DD-PBE0 run on InAu3O6 (P-1) finished: calculated band gap = 2.06 eV
HSE06 run on TiRuIr2 (P4/mmm) finished: calculated band gap = 0.00 eV
AM05 run on beta-PbO2 (P42/mnm) finished: calculated band gap = 0.00 eV; vs lab value: optical gap 1.7 eV (β)
PBEsol run on Cs4Mg2Cd2BiSb3 (Fmm2), under 1.5 GPa pressure (remark: doubtful: the gap is so narrow that the bands may be crossed or inverted) finished: calculated band gap = 0.10 eV
r²SCAN run on Cs5KSb2 (P-6m2), keeping the Cs5KBi2 lattice finished: calculated band gap = 0.28 eV
HSE06 run on Ba2SrPbTe4 (P2/m) finished: calculated band gap = 2.63 eV
HSE06 run on CsKAu2Cl8 (C2), +1.5% [010]/[001] shear strain finished: calculated band gap = 3.37 eV
PBEsol run on Rh3Zn (Imm2), +0.75% equibiaxial strain in (100) finished: calculated band gap = 0.00 eV
HSE06+D3(BJ) run on C10H6Cl6N2O2 (P-1) finished: calculated band gap = 3.65 eV
r²SCAN run on beta-BeO, +1% equibiaxial strain in (001) finished: calculated band gap = 7.92 eV; vs lab value: unstrained BeO (wurtzite, P63mc): band gap 10.59 eV
HSE06 run on MoFeIr2 (P4/mmm), +2.4% uniaxial strain along [001], other dimensions held finished: calculated band gap = 0.00 eV
HSE06 run on BaSrHfS4 (Cmmm), -0.5% equibiaxial strain in (001) finished: calculated band gap = 1.49 eV
PBEsol+DMFT run on NiAs-type PdTe finished: calculated band gap = 0.00 eV; vs lab value: band gap 0 eV (a metal, no gap)
HSE06 run on OsRhPtNi (Pmmm), +2.4% equibiaxial strain in (010) finished: calculated band gap = 0.00 eV
r²SCAN+SOC run on Sr2PtAg (R3m) finished: calculated band gap = 0.00 eV
HSEsol run on Au2Ag2Ga (C2/c) finished: calculated band gap = 0.00 eV